Computed values

1. Ti4C2O (C2/m), (001) surface, 4.6 Å film: BEEF-vdW (remark: doubtful: it includes the strain energy of another functional's geometry) surface energy 2.13 J/m²
2. titanium niobium tantalum carbide TiNb2TaC4 (P4/mmm): r2SCAN+SOC D(E) averaged from about 0.4 eV below to about 0.4 eV above EF 0.338 states/eV per atom
3. Pd-Cu compound Pd4Cu5 (I4/mmm), (110) facet, 5.7 Å slab: r2SCAN+rVV10 WF 4.76 eV
4. As2SeSBr2 (Pm): AFQMC E_coh 2.677 eV atom⁻¹
5. hafnium zirconium nitride Hf4Zr3N8 (C2/m): DFT-HSE06 D(E) averaged from about 0.4 eV below to about 0.4 eV above EF 0.169 states/eV per atom
6. manganese bismuth vanadium oxide MnBiVO5 (P1), Cu_{Mn}, on 1 of 4 sublattice sites: DFT-r2SCAN substitution energy E_sub 3.03 eV
7. HfTi2V2N5 (I4/mmm), (110) surface, 8.5 Å film: DFT (LDA) WF 3.19 eV
8. TaMoRhCo (Fmmm): PET-OMat-S (machine-learned potential) Hill shear modulus 66.66 GPa, isotropic Young's modulus in the Voigt–Reuss–Hill (VRH) scheme 182.9 GPa, ω_max(Γ) of the simulation cell 246.3 1/cm, mixing enthalpy with respect to Pmmm Mo2RhCo and Pmmm Ta2RhCo -10.5 meV per atom, VRH Poisson's ratio 0.372, polycrystalline longitudinal sound velocity 5.099 km/s
9. Ca-Mg-Sc-In compound CaMgScIn (F-43m), Cd_{Mg}, on 1 of 8 sublattice sites: rev-vdW-DF2 D(E) averaged from about 0.4 eV below to about 0.4 eV above EF 0.675 states/eV per atom
10. Sc-Co-Al compound Sc2Co3Al (P6_3/mmc): r2SCAN-L theoretical electronic band gap 0.00 eV
11. calcium palladium indium germanide Ca3Pd2In3Ge (P-62m), (10-10) facet, 13.1 Å slab: DFT-HSE06 (remark: doubtful: it includes the strain energy of another functional's geometry) surface energy 0.84 J/m²
12. CuCd2GaTe3S (Cm): DFT-HSE06 formation energy per atom -0.52 eV atom⁻¹
13. ThCdNAs (R-3m), S_{N}, on 1 of 8 sublattice sites: MS1 (remark: doubtful: it includes the strain energy of another functional's geometry) substitution energy E_sub 0.38 eV
14. Hf-Ta-Nb compound HfTa2Nb2 (R-3m), (10-11) facet, 11.7 Å slab: DFT-PBEsol surface energy 2.70 J/m²
15. Y6C2N (C2/m), neutral V_{Y} (next to 3 C), calculated in a cell of 36 atoms: DFT (LDA) (remark: doubtful: the average over energy may be far from the value at the Fermi level itself, and can even change the other way) D(E) averaged from about 0.4 eV below to about 0.4 eV above EF 0.820 states/eV per atom
16. BaSrZnP2 (Cmc21), (010) surface, 8.3 Å film: DFT-r2SCAN ionization potential (IP) 2.21 eV
17. Nb2CN (P6_3/mmc): DFT-HSE06 D(E) averaged from about 0.4 eV below to about 0.4 eV above EF 0.318 states/eV per atom
18. Co3Si (P63/mmc), Re substituting for Co, 1 in 18: PET-OMat-S (machine-learned potential) substitution energy E_sub 0.69 eV
19. ordered In0.5Ga0.5P0.75As0.25 (Amm2), Al_{In}, on 1 of 8 sublattice sites: rVV10 (remark: doubtful: it includes the strain energy of another functional's geometry) substitution energy E_sub -0.89 eV
20. HMnNiO3 (Cmc2_1), Au_{Mn}, on 1 of 4 sublattice sites: DFT-HSE06 substitution energy E_sub 5.06 eV
21. Ta8W (I4/mmm), neutral W-on-Ta antisite (14-fold site), 27-atom cell, W-rich: DFT-r2SCAN defect formation energy -0.10 eV
22. γ-silicon nitride: AM05 atomic volume 8.3 Å3/atom; vs expt.: Si3N4 (P63/m): volume 10.39 Å³/atom (200 K, diffraction)
23. Ca-Mg-Rh compound CaMg2Rh (Cmcm): DFT-r2SCAN unit-cell edge length a 4.255 angstrom, unit cell dimension b 10.47 angstrom, unit cell dimension c 7.971 angstrom
24. Mg-Pt-Pd compound MgPt6Pd (Fm-3m), neutral Pt_{Pd}, 32-atom cell, chemical potentials of the pure elements: DFT-HSE06 (remark: doubtful: it includes the strain energy of another functional's geometry) defect formation energy 0.04 eV